First-principles data

Mn₄As₃ (C2/m, no. 12) by r2SCAN → average volume per atom 17.1 Å³/atom
CoPd₇ (I4/mmm, no. 139) by r2SCAN → average volume per atom 14.6 Å³/atom
Mn2GeS4 (Pnma) by r2SCAN → average volume per atom 20.2 Å³/atom [measured: volume 20.55 Å³/atom (diffraction)]
MnIrSi (Pnma, no. 62) by r2SCAN → average volume per atom 14.2 Å³/atom
YZnPO (R3̄m, no. 166) by HSE06 → average volume per atom 16.5 Å³/atom
Ti₃ZnO (Cmcm, no. 63) by r2SCAN → average volume per atom 13.4 Å³/atom
murdochite-type Ni₆MnO₈ by HSE06 → average volume per atom 9.6 Å³/atom [measured: volume 9.60 Å³/atom (diffraction)]
SrNi₂Ge (P6₃/mmc, no. 194) by r2SCAN → average volume per atom 19.0 Å³/atom
Ca₃Bi₂Te₆ (R3̄m, no. 166) by r2SCAN+U → average volume per atom 34.5 Å³/atom
NaPd₃H₂ (Cmmm, no. 65) by LDA → average volume per atom 10.8 Å³/atom
La2CuS4 (P21/c) by r2SCAN+rVV10 → average volume per atom 21.9 Å³/atom [measured: volume 21.90 Å³/atom (diffraction)]
Al₂VO₅ (C2/c, no. 15) by r2SCANh → average volume per atom 9.1 Å³/atom
AlTa₇N₈ (Fm3̄m, no. 225) by r2SCAN → average volume per atom 10.4 Å³/atom
calcite-type ScBO3 (R-3c) by r2SCAN+rVV10 → average volume per atom 9.9 Å³/atom [measured: volume 9.93 Å³/atom (diffraction)]
Gd₃InO₆ (R3̄, no. 148) by HSE06 → average volume per atom 15.0 Å³/atom
InSiS₃ (R3̄, no. 148) by HSE06 → average volume per atom 24.6 Å³/atom